Simulation summary

Formula & Space group & System & measured & Method & Remark & Result \\
\hline
rock-salt BaO & Fm-3m & - & - & a calculation of effective masses (r2SCAN on HSE06's structure, without spin-orbit coupling) & - & splitting between the top two valence bands at the VBM 0.24 eV \\
monoclinic HfV$_{3}$O$_{9}$ & P2$_{1}$/c & - & - & r2SCAN+U & - & mean atomic volume 13.7 Å^3/atom \\
NiGeSb & P21/c & - & - & r2SCAN+rVV10 & - & mean atomic volume 17.8 Å^3/atom \\
(001) tetragonal CuIn$_{3}$P$_{2}$Te$_{2}$ surface & P-4m2 & - & - & r2SCAN+rVV10 & - & EA (semi-local DFT) 4.25 eV; semi-local DFT ionization potential (IP) 4.71 eV \\
rhombohedral AgAsO$_{3}$ & R-3 & - & AgAsO3 (Pca21): volume 13.57 Å³/atom (diffraction) & DFT-r2SCAN & - & mean atomic volume 11.9 Å^3/atom \\
rhombohedral Na$_{6}$Ag$_{7}$ & R-3m & - & - & DFT-r2SCAN & - & density 5.20 g/cm^3; decomposition energy ΔE$_{d}$ (compound minus competing phases) 17 meV atom⁻¹; E$_{coh}$ 2.08 eV per atom; DOS(E$_{F}$) 0.30 per eV per atom \\
monoclinic As$_{2}$TeSe$_{2}$ & P2$_{1}$/m & - & As2TeSe2 (amorphous): optical gap 1.0 eV (298 K, photon energy where absorption coefficient is about 8 cm-1, optical transmission) & DFT-HSE06 & - & theoretical bandgap energy 0.33 eV \\
triclinic ZnIn$_{3}$AsSe$_{4}$ & P1 & - & - & DD-r2SCANH with spin-orbit coupling & - & theoretical bandgap energy 1.82 eV \\
LaBiSe & P4/nmm & (001) surface & - & DFT-r2SCAN & - & E$_{ad}$ (intact H$_{2}$, r2SCAN) -0.12 eV \\
monoclinic BiB$_{3}$O$_{6}$ (BiBO) & C2 & - & band gap 4.55 eV (single crystal) & DFT-HSE06 & - & theoretical smallest valence-to-conduction band separation at the same k-point 5.84 eV; theoretical band-gap energy (incl. SOC) 4.79 eV \\
trigonal Pr$_{3}$MgIn$_{2}$ & P-3m1 & - & - & DFT-r2SCAN & - & density 6.28 g/cm^3; decomposition energy ΔE$_{d}$ (compound minus competing phases) 19 meV atom⁻¹; DOS(E$_{F}$) 0.64 per eV per atom \\
monoclinic ZrVO$_{4}$ & P2/c & - & - & DFT-HSE06 & - & theoretical smallest valence-to-conduction band separation at the same k-point 2.60 eV \\
Y2TeS2 & Immm & - & - & DD-r2SCANH with spin-orbit coupling & - & theoretical bandgap energy 2.91 eV \\
(31-1) monoclinic Ni$_{3}$Cu$_{4}$Zn surface & C2/m & - & - & RPBE & - & RPBE ΔE$_{ads}$(*N) 0.47 eV \\
cubic Ba$_{3}$SbI$_{3}$ & I4$_{1}$32 & - & - & r2SCAN+rVV10 & - & mean atomic volume 48.9 Å^3/atom \\
cubic MgPt$_{15}$ & Im-3m & spin-paired calculation & - & DFT-r2SCAN & - & density 20.07 g/cm^3; E$_{coh}$ 5.56 eV per atom; DOS(E$_{F}$) 1.576 per eV per atom \\
Zn7BeTe8O32 & C2 & (010) surface & - & DFT-r2SCAN & - & surface energy 0.68 J/m2 \\
rhombohedral ordered Ga$_{0.5}$Al$_{0.5}$Sb & R3m & - & - & HSEsol & - & magnetic moment per atom 0.00 μB/atom \\
(001) tetragonal TbBi$_{2}$O$_{4}$Cl surface & P4/mmm & - & - & band alignment in G0W0 (on r2SCAN's bands) & 4f levels left out & IP (G0W0) 7.97 eV; EA (G0W0, most stable surface) 5.14 eV \\
orthorhombic Mg$_{2}$SnGeN$_{4}$ & Pmn2$_{1}$ & interstitial P atom & - & the study of a defect (r2SCAN, against HSE06's band edges) & - & defect formation energy at mid-gap under the most favorable growth conditions 6.84 eV; formation energy of the interstitial with the Fermi level at midgap, referenced to the pure element 3.74 eV \\
hexagonal Ca$_{2}$Rh$_{12}$Sn$_{7}$ & P-6 & - & - & DFT-r2SCAN & - & magnetic moment per atom 0.00 μB/atom \\
MnPt7Ge2 & I4/mmm & - & - & DFT-r2SCAN & - & density 16.29 g/cm^3; decomposition energy ΔE$_{d}$ (compound minus competing phases) 3 meV atom⁻¹; E$_{coh}$ 5.53 eV per atom; DOS(E$_{F}$) 0.41 per eV per atom \\
tetragonal Ag$_{2}$CdSiSe$_{4}$ & I-42m & - & - & r2SCAN+rVV10 & - & density 5.52 g/cm^3; decomposition energy ΔE$_{d}$ (compound minus competing phases) 30 meV atom⁻¹; E$_{coh}$ 3.32 eV per atom \\
monoclinic Ag$_{2}$PbHgSe$_{2}$S$_{2}$ & C2 & - & - & DFT-HSE06 & - & theoretical smallest valence-to-conduction band separation at the same k-point 0.10 eV; theoretical band-gap energy (incl. SOC) 0.07 eV \\